Calculated properties

PBE0@PBE gives orthorhombic O4 Sn1 Te1 (Cmmm) (at 15 GPa) a theoretical VBM–CBM gap of 2.07 eV.
DFT (PBEsol) predicts that tetragonal Cd1 Cu2 Te4 Ti1 (I4̄2m) (-1% uniaxial strain along [110]) has a theoretical VBM–CBM gap of 0.23 eV.
hybrid DFT (HSE06) predicts that cubic perovskite cesium tin iodide (-1% uniaxial strain along [001]) has a theoretical VBM–CBM gap of 0.79 eV.
As measured, SnGe7 (alloy, Fd-3m) has a band gap of 0.49 eV (film, 4 K, photoluminescence peak). DFT (PBEsol) gives SnGe7 (Cm) (-2% biaxial strain in the (001) plane) a theoretical VBM–CBM gap of 0.00 eV.